Sr2TiRuO6 [P4/mmm] (+3.6% biaxial strain in the (100) plane) was studied in GGA-PBEsol (remark: doubtful), where its volume per atom equals 12.4 Å³ per atom. PbAs2S4 [Pnma] (+0.75% biaxial strain in the (010) plane) was studied in PBEsol0 (remark: doubtful: the k-points may have missed a band edge, or a crossing of bands), where its calculated E_g equals 2.14 eV. LaBi2FeO6 [R3, No. 146] (5 GPa) was studied in DFT-LDA, where its largest local spin magnetic moment μ_spin equals 4.061 μ_B. Si3CSn2 [P3m1, No. 156] (biaxially strained by +3% in the (0001) plane) was studied in r²SCAN, where its volume per atom equals 22.0 Å³ per atom. Ba3ZrTi2O9 [Cmm2] (+0.8% biaxial strain in the (100) plane) was studied in rigid-ion Morse (force field) (remark: doubtful), where its volume per atom equals 13.6 Å³ per atom. Within GGA-PBE, Re6IrPd [P-6m2, No. 187] (cell parameters taken from Mn6IrPd) is found to have an electronic density of states near the Fermi level (within about 0.2 eV) of 0.404 states/eV per atom. ScBN2 [Cm, No. 8] was studied in DFT-LDA, where its electronic density of states near the Fermi level (within about 0.4 eV) equals 0.104 states/eV per atom. Within GFN1-xTB (tight binding), Ge9Si [I-4m2, No. 119] (shear strain of +1.2% between the [001] and [100] directions) is found to have an energy relative to the unstrained structure of 0.438 meV atom⁻¹ and a tangential stress of 0.484 GPa. Fe6ZnSi [P2/m, No. 10] (uniaxial strain ε = +1.6% along [100]) was studied in GGA-PBE, where its electronic density of states near the Fermi level (within about 0.2 eV) equals 0.631 states/eV per atom, its spin polarization near the Fermi level equals -6.82 %, its largest local spin magnetic moment μ_spin equals 2.504 μ_B, its energy relative to the unstrained structure equals 2.368 meV atom⁻¹ and its uniaxial stress (tension positive) equals 4.026 GPa. CdHgTe2 [P3m1, No. 156] was studied in PW91 (remark: doubtful: the gap is so narrow that the bands may be crossed or inverted), where its calculated lowest direct bandgap equals 0.064 eV. MoSi2-type Au2Al [I4/mmm, No. 139] was studied in r²SCAN, where its ΔH_f equals -0.32 eV atom⁻¹. Measurements on Au2Al (phase not stated) find a formation enthalpy of -25 kcal/mol (298 K). Within PBE+D4, cubic diamond (carbon) is found to have an electron effective mass of 0.40 mₑ. Measurements on C (Fd-3m) find an electron mass of 0.386 m_e (diamond, single crystal, conductivity, time-resolved cyclotron resonance). Within GGA-PBEsol, BaLaFe2O6 [Fm-3m, No. 225] (collinear AFM, moments changing sign from one (111) plane to the next) is found to have a volume per atom of 11.9 Å³ per atom. KCrAs2S7 [C2, No. 5] (biaxially strained by +0.8% in the (001) plane) was studied in GGA-PBEsol, where its volume per atom equals 25.0 Å³ per atom. AuSn8Sb [C222, No. 21] (biaxially strained by -0.8% in the (001) plane) was studied in r²SCAN, where its cell parameter a equals 6.466 angstrom, its b equals 12.43 angstrom, its cell length c equals 6.816 angstrom, its mass per unit volume equals 7.689 g/cm3, its mean nearest-neighbour (NN) spacing equals 2.931 angstrom and its shortest center-to-vertex distance in the Au coordination polyhedron equals 2.884 angstrom. Within GGA-PBE, Al2PAs [P3m1] (+3.6% biaxial strain in the (0001) plane, other dimensions held) is found to have a softest optical mode frequency at q = 0 (negative if unstable) of 92.00 cm-1 and a relative permittivity ε_r (electronic contribution, averaged over directions) of 9.112. A sheet of GeSc2SeTe3 was studied in rev-vdW-DF2, where its mean 2D Young's modulus equals 89.16 N/m. Within vdW-DF-cx, Zr2CN [P4/mmm, No. 123] (uniaxial strain ε = +1.5% along [100]) is found to have an electronic density of states at the Fermi level N(E_F) of 0.245 states/eV per atom, an average electron speed at the Fermi level of 7.936 10⁵ m/s, an energy relative to the unstrained structure of 3.618 meV atom⁻¹ and a uniaxial stress (tension positive) of 6.094 GPa. Within HSE03, Pb3V2O7 [I4/mmm, No. 139] is found to have a calculated E_g of 0.00 eV. Within GGA-PBE, NiAs-type titanium monoantimonide is found to have a volume per atom of 22.4 Å³ per atom. Experiment gives TiSb (P63/mmc) a volume of 22.91 Å³/atom (diffraction). Within GGA-PBE, SrSnHfZrO6 [R3m, No. 160] (biaxially strained by -1% in the (0001) plane) (remark: doubtful) is found to have an electron effective mass of 0.88 mₑ. Within GGA-PBEsol, SnGeSi2O8 [Pm, No. 6] (biaxially strained by +0.75% in the (001) plane) is found to have an electron effective mass of 0.32 mₑ. MgZnTe2 [Pmn21, No. 31] was studied in SevenNet-0+D3(BJ) (machine-learned potential) (remark: without LO-TO splitting), where its highest phonon wavenumber at q = 0 (without LO–TO splitting) equals 272 cm-1. TiMo3CN3 [P3m1, No. 156] (shear strain of +1.12% between the [1-100] and [0001] directions) was studied in PET-MAD-S 1.6 (machine-learned potential), where its energy relative to the unstrained structure equals 0.647 meV atom⁻¹ and its tangential stress equals 1.901 GPa.